First-principles data

Task: estimate the r2SCAN-L result for BaSrZrTaO6 [P4/nmm] (+2.25% shear strain between [001] and [110]).
Answer: near-Fermi-level density of states (DOS, window half-width ≈ 0.4 eV) 0.203 states/eV per atom

Q: What does GFN1-xTB (tight binding) give for rhombohedral Ge5Si5C4 [R3m]?
A: The near-Fermi-level density of states (DOS, window half-width ≈ 0.4 eV) is 0.138 states/eV per atom.

Task: estimate the PBEsol result for monoclinic WNb10 [C2/m].
Answer: near-Fermi-level density of states (DOS, window half-width ≈ 0.4 eV) 1.271 states/eV per atom

Task: estimate the LAK result for orthorhombic Hf2Ta3Al6 [Cmmm].
Answer: near-Fermi-level density of states (DOS, window half-width ≈ 0.4 eV) 0.450 states/eV per atom

Task: estimate the LDA result for monoclinic TiCoB2 [P21/c].
Answer: near-Fermi-level density of states (DOS, window half-width ≈ 0.4 eV) 0.587 states/eV per atom

Task: estimate the r²SCAN result for rhombohedral CuZrF6 [R-3] (remark: doubtful: the average over energy may be far from the value at the Fermi level itself, and can even change the other way).
Answer: near-Fermi-level density of states (DOS, window half-width ≈ 0.4 eV) 0.334 states/eV per atom

Q: What does MGGAC give for Sr2HfNiO6 [P4/mmm] (P4/mmm order with 33% unlike pairs)?
A: The near-Fermi-level density of states (DOS, window half-width ≈ 0.4 eV) is 0.388 states/eV per atom and the maximum local spin moment is 0.798 Bohr magnetons.

Task: estimate the r²SCAN result for W2Cu5Pt7Pd2 [I-42m].
Answer: near-Fermi-level density of states (DOS, window half-width ≈ 0.4 eV) 0.586 states/eV per atom

Task: estimate the OFR2 result for Ge3Sn4C5 [P3m1].
Answer: near-Fermi-level density of states (DOS, window half-width ≈ 0.4 eV) 0.253 states/eV per atom

Task: estimate the LDA result for TaNb2Ru8Co [Cm] (-1.5% biaxial strain in the (001) plane).
Answer: near-Fermi-level density of states (DOS, window half-width ≈ 0.4 eV) 1.121 states/eV per atom

Q: What does HSE06 give for Sn7Si2C3 [P3m1] (at 2 GPa)?
A: The near-Fermi-level density of states (DOS, window half-width ≈ 0.4 eV) is 0.306 states/eV per atom.

Q: What does PBEsol give for Ti3Ni4Ge4 [Immm] (+0.5% biaxial strain in the (001) plane)?
A: The near-Fermi-level density of states (DOS, window half-width ≈ 0.4 eV) is 0.604 states/eV per atom, the strain energy E_s is 0.416 meV per atom and the average in-plane stress (tensile positive) is 1.640 GPa.

Task: estimate the rev-vdW-DF2 result for trigonal NbMo3Se7Te [P3m1].
Answer: near-Fermi-level density of states (DOS, window half-width ≈ 0.4 eV) 0.286 states/eV per atom

Task: estimate the r²SCAN result for InFe5S8 [C2/m].
Answer: near-Fermi-level density of states (DOS, window half-width ≈ 0.4 eV) 0.506 states/eV per atom, degree of spin polarisation around E_F -28.45 % and maximum local spin moment 1.526 Bohr magnetons

Task: estimate the HSE06 result for trigonal W2V2STe7 [P3m1] (biaxially strained by +2% in the (0001) plane, cell otherwise fixed).
Answer: near-Fermi-level density of states (DOS, window half-width ≈ 0.4 eV) 0.108 states/eV per atom, degree of spin polarisation around E_F 28.57 % and maximum local spin moment 1.495 Bohr magnetons

Q: What does r2SCAN+SOC give for AuCu3-type UTl3?
A: The near-Fermi-level density of states (DOS, window half-width ≈ 0.4 eV) is 0.623 states/eV per atom, the maximum local spin moment is 2.553 Bohr magnetons and the largest magnitude of the atomic orbital moment μ_L is 1.348 Bohr magnetons.
As measured, it has an ordered moment of 1.6 μB (for U).

Q: What does PBEsol give for cubic LuNi6Se8 [Fm-3m]?
A: The near-Fermi-level density of states (DOS, window half-width ≈ 0.4 eV) is 0.742 states/eV per atom, the VRH shear modulus G is 4.20 GPa, the polycrystalline Young's modulus (Hill) is 12.36 GPa, the C11 is 81.92 GPa, the C12 is 74.49 GPa and the C44 is 4.55 GPa.

Q: What does r2SCAN+rVV10 give for rhombohedral Ge3Sc2Se3Te3 [R3m]?
A: The near-Fermi-level density of states (DOS, window half-width ≈ 0.4 eV) is 0.199 states/eV per atom.

Task: estimate the rev-vdW-DF2 result for TiSn3S7Te [P3m1] (-1.2% uniaxial strain along [11-20]) (remark: doubtful: the average over energy may be far from the value at the Fermi level itself, and can even change the other way).
Answer: near-Fermi-level density of states (DOS, window half-width ≈ 0.4 eV) 0.344 states/eV per atom

Q: What does OFR2 give for trigonal HfZrFe4 [P-3m1]?
A: The near-Fermi-level density of states (DOS, window half-width ≈ 0.4 eV) is 0.705 states/eV per atom, the degree of spin polarisation around E_F is -8.43 % and the maximum local spin moment is 2.224 Bohr magnetons.

Q: What does OFR2 give for MnPt9Au2 [P4/mmm]?
A: The near-Fermi-level density of states (DOS, window half-width ≈ 0.4 eV) is 0.924 states/eV per atom, the degree of spin polarisation around E_F is 6.12 % and the maximum local spin moment is 3.830 Bohr magnetons.

Q: What does PBEsol give for orthorhombic Sn6TeSe [Pmm2] (biaxially strained by +1.6% in the (010) plane, cell otherwise fixed) (remark: doubtful)?
A: The near-Fermi-level density of states (DOS, window half-width ≈ 0.4 eV) is 0.413 states/eV per atom and the strain energy E_s is 4.836 meV per atom.

Task: estimate the BEEF-vdW result for Ag9Al5Cd [R3].
Answer: near-Fermi-level density of states (DOS, window half-width ≈ 0.4 eV) 0.301 states/eV per atom

Task: estimate the BEEF-vdW result for monoclinic IrCo2Ni8 [C2/m].
Answer: near-Fermi-level density of states (DOS, window half-width ≈ 0.4 eV) 1.298 states/eV per atom, degree of spin polarisation around E_F -50.88 % and maximum local spin moment 1.757 Bohr magnetons